compound  symmetry  case  functional  remark  result  experiment
Bi2O2Se  I4/mmm  -  GGA-PBEsol  -  lattice constant a 3.874 Å; lattice parameter c 12.15 Å; density ρ 9.633 g cm⁻³; average nearest-neighbor distance ⟨dNN⟩ 2.504 Å; minimum atomic pair distance r_min 2.315 Å  a = 3.89 Å (body-centred tetragonal layered, X-ray diffraction)
β-silicon nitride  P63/m  -  GGA-PBEsol  -  lattice constant a 7.625 Å; lattice parameter c 2.910 Å; density ρ 3.179 g cm⁻³; average nearest-neighbor distance ⟨dNN⟩ 1.736 Å; minimum atomic pair distance r_min 1.733 Å  a = 7.608, c = 2.911 Å (β), density 3.1 g/cm³ (β, ceramic, hot-pressed)
Si5C3Ge2  Cm  Ga substituting for Si (site 5 of 5), 20% Ga  r²SCAN  -  lattice constant a 11.92 Å; lattice parameter b 3.107 Å; lattice parameter c 8.640 Å; atomic volume change ΔΩ/Ω0 -0.821 %  -
H4FeMnO4  P2/m  -  rVV10  not the ground state  lattice constant a 4.584 Å; lattice parameter b 3.319 Å; lattice parameter c 5.766 Å  -